When Sr3ZrTi2O9 (P-3m1) is calculated with HSE06, the electron effective mass m* is 0.59 mₑ. When Ge8H24N6NiO4 (P-1) is calculated with rVV10, the magnetic moment per atom is 0.05 μ_B/atom. We ran PET-OMat-S (machine-learned potential) on VIrGe (P-42m) and found that its shear modulus (VRH average) is 58.84 GPa, its polycrystalline Young's modulus (Hill) is 159.1 GPa, its c11 is 249.9 GPa, its c12 is 142.2 GPa, its c13 is 147.7 GPa and its c33 is 241.4 GPa. Experiment gives unstrained U2Ni2In (P4/mbm) a = 7.374 Å (X-ray diffraction). When U2Ni2In (P4/mbm) (+1.6% isotropic strain within the (001) plane) is calculated with PBEsol, the length of lattice vector a is 7.568 angstrom, the lattice parameter c is 3.192 angstrom, the density is 12.87 g cm⁻³, the mean nearest-neighbor separation is 2.755 angstrom, the shortest bond length from U to its first coordination sphere is 2.699 angstrom and the longest U bond length in the first coordination shell is 2.773 angstrom. We ran rev-vdW-DF2 on BaPbZn2O2S2 (P3m1) and found that its formation energy is -1.49 eV/atom. We ran HSE06 on Hf4Zn2In5 (P2/m) and found that its calculated band gap is 0.00 eV. We ran PBEsol on Mo3Se2S2 (C2/m) and found that its density of states within about 0.2 eV of the Fermi energy is 0.674 states/eV per atom. We ran PBEsol on Sr2TaNO3 (Immm) (-1.5% isotropic strain within the (001) plane) and found that its energy difference ΔE with respect to the unstrained lattice is 7.529 meV per atom and its avg. in-plane stress (+ = tension) is -5.436 GPa. In experiments on NiSn (P63/mmc), the volume is 18.18 Å³/atom (diffraction). We ran CHGNet 0.3.0 (machine-learned potential) on NiSn (Pm-3m) and found that its mean atomic volume is 16.4 Å^3/atom. We ran MACE-MPA-0 (machine-learned potential) on Co7Pd (P-6m2) (+1% isotropic strain within the (10-10) plane) and found that its mean atomic volume is 11.7 Å^3/atom. We ran PET-OMat-S (machine-learned potential) on Sn6BiAs (R3m) (remark: without LO-TO splitting) and found that its maximum zone-center phonon frequency (no LO-TO splitting) is 156 1/cm. We ran PBEsol on NbW2Mo3Co7 (R3m) (-3.6% biaxial strain in the (0001) plane) and found that its mean atomic volume is 11.9 Å^3/atom.